Q: What does PBEsol+U give for CeCu2BiO2Se2 [P4mm]?
A: The volume per atom is 16.8 A^3/atom.

Q: What does SOGGA11 give for Ag4In3 [I4/mmm]?
A: The ΔHf is -0.04 eV atom⁻¹.

Q: What does PET-MAD-S 1.6 (machine-learned potential) give for Y₂AuCd [Fm-3m]?
A: The ΔHf is -0.62 eV atom⁻¹.

Experiment gives unstrained YNiSb (F-43m) a volume of 20.96 Å³/atom (diffraction).
Q: What does r²SCAN give for half-Heusler YNiSb (-0.8% (001) biaxial strain)?
A: The volume per atom is 20.9 A^3/atom.

Task: estimate the r²SCAN result for CdGeAs2 [P-4m2] (on the lattice of ZnGeAs2).
Answer: density of states N(E) averaged over approximately EF ± 0.2 eV 0.066 states/eV per atom

Task: estimate the HSE06 result for NbSnPtTe₆ [R3] (+1% (0001) biaxial strain) (remark: doubtful).
Answer: density of states N(E) averaged over approximately EF ± 0.2 eV 0.368 states/eV per atom

Task: estimate the optB88-vdW result for K₂TeI₆ [R-3].
Answer: ΔHf -1.16 eV atom⁻¹

Q: What does r²SCAN give for In₄GaP₄Sb [R3m]?
A: The volume per atom is 26.4 A^3/atom.